Within r2SCANh, Ba3PbHf2O9 [P-3c1] (no spin) is found to have a formation energy per atom of -3.08 eV atom⁻¹.
Within DFT (r2SCAN), Na3CdNi4O8 [C2/m] is found to have a formation energy per atom of -1.32 eV atom⁻¹.
rock-salt CaO [Fm-3m] was studied in DFT (r2SCAN), where its formation energy per atom equals -3.22 eV atom⁻¹. Experiment gives it a formation enthalpy of -635 kJ/mol (298 K, Kubaschewski thermochemical tables).
Cs3V2F9 [Ama2] was studied in r2SCAN+U, where its formation energy per atom equals -3.17 eV atom⁻¹.
Within DFT (r2SCAN), CoCu2Be2 [I4/mmm] is found to have a formation energy per atom of -0.17 eV atom⁻¹.
Within r2SCAN+rVV10, K3InBr4 [R3m] is found to have a formation energy per atom of -1.66 eV atom⁻¹.
CrRu2Os2 [P63/mmc] was studied in DFT (r2SCAN), where its formation energy per atom equals 0.07 eV atom⁻¹.
Na2LiBiO4 [P2/c] was studied in DFT (r2SCAN), where its formation energy per atom equals -1.57 eV atom⁻¹.
Li2Fe3Ni9P7 [P-6] was studied in DFT (PBEsol), where its formation energy per atom equals -0.66 eV atom⁻¹.
Within r2SCAN+rVV10, H5O2I [Cm] is found to have a formation energy per atom of -0.84 eV atom⁻¹.
Pb3BeO4 [P-3] was studied in hybrid DFT (HSE06), where its formation energy per atom equals -1.47 eV atom⁻¹.
TlCaI3 [Imma] was studied in HSEsol, where its formation energy per atom equals -1.31 eV atom⁻¹.
NaNi2F6 [C2] was studied in r2SCAN+rVV10, where its formation energy per atom equals -2.33 eV atom⁻¹.
Within r2SCAN+rVV10, CaY2Se4 [Fd-3m] is found to have a formation energy per atom of -2.17 eV atom⁻¹.
Within r2SCAN+rVV10, Hg2TaBr6 [P-1] is found to have a formation energy per atom of -0.80 eV atom⁻¹.
Within r2SCAN+rVV10, Th(PO2Cl2)(PO4) [P2_1/c] is found to have a formation energy per atom of -2.67 eV atom⁻¹.
CuI (cuprous iodide) [P3m1] was studied in r2SCAN+rVV10, where its formation energy per atom equals -0.18 eV atom⁻¹. In experiments on CuI (F-43m), the formation enthalpy is -67.9 kJ/mol, or -0.352 eV/atom (298.15 K).
Ba2Al3Si [Pmm2] was studied in DFT (r2SCAN), where its formation energy per atom equals -0.37 eV atom⁻¹.
Rb2PtH6 [Fm-3m] was studied in r2SCAN+rVV10, where its formation energy per atom equals -0.47 eV atom⁻¹.
Within DFT (r2SCAN), ThMnSi [Pnma] is found to have a formation energy per atom of -0.56 eV atom⁻¹.
HfGa3 [Pm-3m] was studied in DFT (PBE), where its formation energy per atom equals -0.34 eV atom⁻¹. As measured, HfGa3 (I4/mmm) has a formation enthalpy of -169.6 kJ/mol (298 K, direct synthesis calorimetry).
AgCrF5 [C2/c] was studied in DFT (r2SCAN), where its formation energy per atom equals -2.31 eV atom⁻¹.
Fe2Si3 [P4/mmm] was studied in r2SCAN+rVV10, where its formation energy per atom equals -0.27 eV atom⁻¹.
Within DFT (r2SCAN), WCoB2 [Pnma] is found to have a formation energy per atom of -0.27 eV atom⁻¹.